DFT (LDA) predicts that AgGeSeF in P4/nmm has a mh* (harmonic average over directions) of 0.396 mₑ.
r2SCAN+D3(BJ)-ATM gives Sn3TeSe8 in R-3m ([11-20]–[0001] shear strain: +0.75%) an elastic strain energy of 0.033 meV atom⁻¹ and a shearing stress (τ) of 0.054 GPa.
DFT-PBEsol gives Ca10CuAg in I4/mmm (+2.4% biaxial strain in the (110) plane) a N(E) within ~0.4 eV of EF of 1.060 states/eV per atom, an elastic strain energy of 5.736 meV atom⁻¹ and an average in-plane stress (tensile positive) of 1.042 GPa.
HSE06+BSE predicts that wolframite-type MgWO4 ([100]–[010] shear strain: +3.38%) has a binding energy E_bind of the lowest momentum-direct exciton of 1.087 eV, a first bright exciton energy EX of 4.029 eV and a refractive index at 589 nm including excitonic effects of 2.193. In the lab, unstrained MgWO4 (P2/c) shows a refractive index of 2.167 (at 1064 nm, greatest principal value, prisms).
DFT-PBEsol gives Mg4Mn4Sn2SiGe in Imm2 a net magnetization of 0.69 μ_B/atom.
r2SCAN+D3(BJ) gives HfTa2MoO6 in R3 a net magnetization of 0.20 μ_B/atom.
PET-OMat-S (machine-learned potential) gives Mg2MnHf3Ir6 in Immm a compression modulus of 186 GPa.
DFT-HSE06 gives K4H4TeSSe2 in Cm an atomic volume of 27.3 Å^3/atom.
DFT-r2SCAN gives Pb2OFBr in Cmme an atomic volume of 22.1 Å^3/atom.
DFT-PBEsol gives Cd2Be2S3Se in Amm2 an atomic volume of 19.6 Å^3/atom.
PET-OMat-S (machine-learned potential) gives Sn3PbS3Se in Pmmm a highest zone-center phonon frequency of the computed cell of 211.1 1/cm.
mBEEF predicts that NaLiAl2Te4 in I-4 has a formation energy per atom of -0.85 eV atom⁻¹.
SevenNet-0 (machine-learned potential) gives Co2NiPt3Cu6 in C2/m a Voigt–Reuss–Hill shear modulus of 45.73 GPa, a VRH-averaged elastic modulus E of 126.6 GPa, a highest zone-center phonon frequency of the computed cell of 251.8 1/cm, an energy relative to the composition-weighted average of CoPtCu2 and NiPtCu2 in their R-3m forms of 7.801 meV atom⁻¹, a Poisson's ratio (Voigt–Reuss–Hill average) of 0.385 and a longitudinal sound velocity vl (polycrystalline) of 4.475 km/s.
DFT-PBEsol predicts that Ta2Nb3HfC6 in P3m1 has an electron-phonon resistivity at 300 K of 23.9 μΩ cm.
rVV10 predicts that HfPtS3Se in Cm has an atomic volume of 22.2 Å^3/atom.
MN15-L gives Pd2B in Pnnm (+1% [001] uniaxial strain) a N(E) within ~0.2 eV of EF of 0.256 states/eV per atom.